First-principles data

Calculations on KRb3Pd6Te8 (space group C2) with MACE-MPA-0 (machine-learned potential) yield an E_f of -0.6 eV atom⁻¹. With GGA-PBE, we obtain for Pb2CGe (space group R3m) (remark: doubtful: it includes the strain energy of another functional's geometry) an E_f of 1.0 eV atom⁻¹. With SevenNet-l3i5 (machine-learned potential), we obtain for In2GaAlAs4 (space group Cm) an E_f of -0.3 eV atom⁻¹. Calculations on TiBiRu2O6 (space group R3) with r²SCAN yield an E_f of -1.6 eV atom⁻¹. With GGA-PBE, we obtain for In3Al2PAs4 (space group Cm) an E_f of -0.3 eV atom⁻¹. Calculations on Bi2Se3 (space group Pnma) with PET-OMat-S (machine-learned potential) yield an E_f of -0.4 eV atom⁻¹. When Bi2Se3 (R-3m) is measured, the formation enthalpy is -33.5 kcal/mol (298 K, high-temperature calorimetry). Calculations on ZnSnAsSb (space group R3m) with PET-OMat-S (machine-learned potential) yield an E_f of -0.1 eV atom⁻¹. Calculations on Na3AsP2H18 (space group P-3m1) with WC (remark: doubtful: it includes the strain energy of another functional's geometry) yield an E_f of 0.1 eV atom⁻¹. With SevenNet-0+D3(BJ) (machine-learned potential), we obtain for InAlO3 (space group Cm) an E_f of -2.2 eV atom⁻¹. With r²SCAN, we obtain for Ag8OF3 (space group P-3m1) an E_f of -0.7 eV atom⁻¹. Calculations on In4Ga2Se5S (space group Cm) with PET-MAD-S 1.6+D3(BJ) (machine-learned potential) yield an E_f of -0.7 eV atom⁻¹. Calculations on InGaSSe (space group Cm) with PET-MAD-S 1.6+D3(BJ) (machine-learned potential) yield an E_f of -0.7 eV atom⁻¹. With GGA-PBE, we obtain for InSb an E_f of -0.1 eV atom⁻¹. Experimentally, InSb (F-43m) has a formation enthalpy of -0.158 eV/atom. Calculations on a sheet of SnGeSb4Se8 (space group Cm) (1 layer) with PBE+D3(BJ) yield an E_f of -0.2 eV atom⁻¹. Calculations on BaAgCuO2 (space group C2/c) with GGA-PBE yield an E_f of -1.3 eV atom⁻¹. With PET-OMAD-S (machine-learned potential), we obtain for Sn4S5Te3 (space group Pm) (remark: doubtful: it includes the strain energy of another functional's geometry) an E_f of -0.3 eV atom⁻¹. Calculations on NaLiNb2O6 (space group R3) with AM05 yield an E_f of -2.5 eV atom⁻¹. With GGA-PBEsol, we obtain for monoclinic NaOH (space group P21/m) an E_f of -1.4 eV atom⁻¹. When NaOH (rhombic, Cmcm) is measured, the formation enthalpy is -425 kJ/mol (298 K). With GGA-PBE, we obtain for Mg2GeO2Se2 (space group Cm) (remark: doubtful: it includes the strain energy of another functional's geometry) an E_f of -1.4 eV atom⁻¹. With r²SCAN, we obtain for SiGe (space group R-3m) (remark: doubtful: it includes the strain energy of another functional's geometry) an E_f of 0.0 eV atom⁻¹. Calculations on K2RhF6 (space group P-3m1) with GGA-PBEsol yield an E_f of -2.2 eV atom⁻¹. With GGA-PBE, we obtain for SrCa2F6 (space group Immm) an E_f of -3.9 eV atom⁻¹. With GGA-PBE, we obtain for Sc3Zr3FeTe2 (space group Amm2) an E_f of -0.6 eV atom⁻¹. With GGA-PBEsol, we obtain for CoNiGeSi (space group P21) an E_f of -0.4 eV atom⁻¹.